Calculated properties

| Crystal | Symmetry | System | Theory | Volume per atom [A^3/atom] | observed |
|---|---|---|---|---|---|
| Mo3Ag | Cmmm | - | DFT (PBE) | 16.2 | - |
| NaO2Tl | R-3m, no. 166 | - | PET-MAD-S 1.6 (machine-learned potential) | 13.4 | - |
| HgLa | R-3m, no. 166 | - | DFT (PBEsol) | 28.3 | HgLa (Pm-3m): volume = 28.25 Å³/atom (diffraction) |
| Ga2AlBN4 | P-42m | +1.5% biaxial strain in the (001) plane | DFT (PBEsol) | 9.7 | - |
| C2GeW | P-4m2, no. 115 | - | SCAN | 12.8 | - |
| AlB2-type tantalum diboride | P6/mmm, no. 191 | - | DFT (PBEsol) | 9.0 | volume = 8.98 Å³/atom (diffraction) |
| fcc lanthanum | Fm-3m, no. 225 | - | PET-OMAD-S (machine-learned potential) | 33.8 | volume = 37.13 Å³/atom (diffraction) |
| CNNaO | R3m, no. 160 | - | DFT (LDA) | 12.9 | volume = 13.93 Å³/atom (diffraction) |
| B2 MgRh | - | - | DFT (LDA) | 14.2 | volume = 14.88 Å³/atom (diffraction) |
| ordered Sc0.5In0.5N | P3m1, no. 156 | ε_biax = -1% in the (0001) plane | PET-MAD-S 1.6 (machine-learned potential) | 14.9 | - |
| Ru2Si2Y | I4/mmm, no. 139 | - | DFT (PBEsol) | 16.3 | - |
| zincblende indium phosphide | - | ε_biax = -1% in the (001) plane | Vashishta (force field) | 25.0 | unstrained InP (F-43m): volume = 25.41 Å³/atom (diffraction) |
| CdZnTe2 | P3m1 | - | DFT (LDA) | 29.5 | - |
| rocksalt titanium carbide | - | P = 6 GPa | DFT (PBEsol) | 9.7 | TiC (Fm-3m) at ambient pressure: volume = 10.13 Å³/atom (diffraction) |
| cubic perovskite cesium strontium chloride | - | - | DFT (PBEsol) | 35.4 | - |
| WTi3 | P4/mmm | - | DFT (r2SCAN) | 16.7 | - |
| HINa2 | P4/mmm, no. 123 | - | MS2 | 27.3 | - |
| B2 CdSr | - | - | DFT (r2SCAN) | 33.0 | volume = 32.07 Å³/atom (diffraction) |
| rocksalt cesium fluoride | - | P = 3 GPa | PET-OMAD-S (machine-learned potential) | 23.9 | CsF (Fm-3m) at ambient pressure: volume = 27.11 Å³/atom (diffraction) |
| cubic Laves phase Ir2La | - | - | PET-OMAD-S (machine-learned potential) | 18.7 | volume = 18.92 Å³/atom (diffraction) |
| SnAu5 | F-43m | - | DFT (PBEsol) | 19.1 | SnAu5 (R32): volume = 17.88 Å³/atom (diffraction) |
| Al2GaP3 | P3m1, no. 156 | - | PET-OMAD-S (machine-learned potential) | 20.3 | - |
| C15 CaNi2 | Fd-3m, no. 227 | - | MACE-MPA-0 (machine-learned potential) | 15.5 | - |
| Al3Pt | P-6m2, no. 187 | - | DFT (LDA) | 15.3 | - |